* LaCuOTe (P4/nmm): r2SCAN meta-GGA mean atomic volume 20.5 Å³/atom
* TaO (tantalum(II) oxide) (P-62m, No. 189): r2SCAN meta-GGA mean atomic volume 11.6 Å³/atom; vs measured: TaO (Fm-3m): volume 10.81 Å³/atom (diffraction)